intermetallic Ru<sub>3</sub>AgNi<sub>2</sub> [#156] by DFT (PBEsol) (remark: without LO-TO splitting) -> top zone-centre optical mode 286 cm-1
zincblende gallium(III) antimonide [#216], strained +1.2% in shear between [001] and [110] by r2SCAN meta-GGA (remark: without LO-TO splitting) -> top zone-centre optical mode 225 cm-1; vs observed: GaSb (F-43m): highest zone-centre phonon = 226 cm⁻¹ (by Raman scattering, on a bulk sample)
AlSiCN [#156], +2.4% (0001) biaxial strain, out-of-plane dimension fixed by DFT (PBEsol) (remark: without LO-TO splitting) -> top zone-centre optical mode 739 cm-1
NaScPb<sub>2</sub>O<sub>6</sub> (sodium scandium lead oxide) [#146], -0.5% isotropic strain within the (10-10) plane by DFT (PBEsol) (remark: without LO-TO splitting) -> top zone-centre optical mode 569 cm-1
rutile-type silicon(IV) oxide by DFT (PBEsol) (remark: without LO-TO splitting) -> top zone-centre optical mode 925 cm-1; vs observed: highest zone-centre phonon = 966.2 cm⁻¹ (Raman)
intermetallic IrPt<sub>3</sub>Rh<sub>4</sub> [#166], 1.5 GPa by r2SCAN meta-GGA (remark: without LO-TO splitting) -> top zone-centre optical mode 234 cm-1
RuAlO<sub>4</sub> (ruthenium aluminum oxide) [#14] by DFT (PBEsol) (remark: without LO-TO splitting) -> top zone-centre optical mode 747 cm-1
NiB<sub>2</sub> (nickel boride) [#194] by HSEsol (remark: without LO-TO splitting) -> top zone-centre optical mode 659 cm-1
intermetallic BaPt<sub>2</sub>Zn<sub>2</sub> [#139] by CHGNet 0.3.0 (machine-learned potential) (remark: without LO-TO splitting) -> top zone-centre optical mode 130 cm-1
In<sub>3</sub>NaAs<sub>2</sub>Te<sub>2</sub> [#115] by PET-OMat-S (machine-learned potential) (remark: without LO-TO splitting) -> top zone-centre optical mode 208 cm-1
TiNiGe [Pnma], +1.5% biaxial strain in the (001) plane, other dimensions held by r2SCAN meta-GGA (remark: without LO-TO splitting) -> top zone-centre optical mode 294 cm-1
TiPbS<sub>2</sub>Se<sub>2</sub> [#156], lattice fixed to that of SnTiS<sub>2</sub>Se<sub>2</sub> by r²SCAN+rVV10 (remark: without LO-TO splitting) -> top zone-centre optical mode 328 cm-1
Ba<sub>2</sub>GaNbO<sub>6</sub> (barium gallium niobium oxide) [#225] by MACE-MPA-0+D3(BJ) (machine-learned potential) (remark: without LO-TO splitting) -> top zone-centre optical mode 754 cm-1
ordered Cd<sub>0.5</sub>Hg<sub>0.25</sub>Zn<sub>0.25</sub>Te [#160] by DFT (PBEsol) (remark: without LO-TO splitting) -> top zone-centre optical mode 180 cm-1
FeZn2 [Cmcm] by SevenNet-0 (machine-learned potential) (remark: doubtful: it relaxed to a cell whose proportions differ from the given one's by over 8%; without LO-TO splitting) -> top zone-centre optical mode 224 cm-1
ordered ZnS<sub>0.25</sub>Se<sub>0.5</sub>Te<sub>0.25</sub> [#121] by BEEF-vdW (remark: without LO-TO splitting) -> top zone-centre optical mode 270 cm-1